Simulation summary

[r²SCAN] CoNiBe₂ in Pmc2₁, #26: largest atomic moment = 1.46 μB, magnetisation = 0.00 T, size of the spin polarisation at Fermi level = 0.0 %, lead of parallel spins over the best other order = -41 meV per magnetic atom
[r2SCAN+U] Tl₂NiMnO₆ in R3, #146: largest atomic moment = 2.77 μB, magnetisation = 0.52 T, lead of parallel spins over the best other order = 16 meV per magnetic atom
[r²SCAN] Ca₃BC₂ in P4/mmm, #123: largest atomic moment = 0.06 μB, magnetisation = 0.07 T, size of the spin polarisation at Fermi level = 35 %, lead of parallel spins over the best other order = 51.3 meV per magnetic atom
[r2SCAN+U] Na₂ZnCoF₆ in C2/m, #12 (remark: the magnetic order is undecided): largest atomic moment = 2.64 μB, magnetisation = 0.31 T, lead of parallel spins over the best other order = 0.0 meV per magnetic atom
[r²SCAN] FeCoSi₄ in P4/mmm, #123: largest atomic moment = 0.45 μB, magnetisation = 0.07 T, size of the spin polarisation at Fermi level = 24 %, lead of parallel spins over the best other order = 6 meV per magnetic atom
[r²SCAN] V3S4 in C2/m: largest atomic moment = 1.84 μB, magnetisation = 0.00 T, size of the spin polarisation at Fermi level = 0.0 %, lead of parallel spins over the best other order = -107 meV per magnetic atom
[r2SCAN+rVV10] HgNbTe₂ in P6̄m2, #187 (remark: the magnetic order is undecided): largest atomic moment = 0.62 μB, magnetisation = 0.00 T, size of the spin polarisation at Fermi level = 0.0 %, lead of parallel spins over the best other order = -1 meV per magnetic atom
[HSE] Cr2O3 in Ia-3: largest atomic moment = 2.46 μB, magnetisation = 0.18 T, lead of parallel spins over the best other order = -6 meV per magnetic atom [measured: Cr2O3 (corundum, R-3c): ordered moment 2.8 μB (for Cr, neutron diffraction)]
[r²SCAN] GdF3 in P63/m (remark: the magnetic order is undecided): largest atomic moment = 6.88 μB, magnetisation = 1.44 T, lead of parallel spins over the best other order = 0.0 meV per magnetic atom [measured: GdF3 (Pnma): saturation moment per atom 1.75 μB (powder, 2 K, VSM magnetometry)]
[r2SCAN+U] Ca2CuFeO6 in R-3: largest atomic moment = 3.04 μB, magnetisation = 0.00 T, lead of parallel spins over the best other order = -17 meV per magnetic atom
[GGA-PBE] LaBeSi in P6̄m2, #187: largest atomic moment = 0.13 μB, magnetisation = 0.09 T, size of the spin polarisation at Fermi level = 46 %, lead of parallel spins over the best other order = 11 meV per magnetic atom
[r2SCAN+rVV10] MnCl3 in P31: largest atomic moment = 3.62 μB, magnetisation = 0.53 T, lead of parallel spins over the best other order = 34 meV per magnetic atom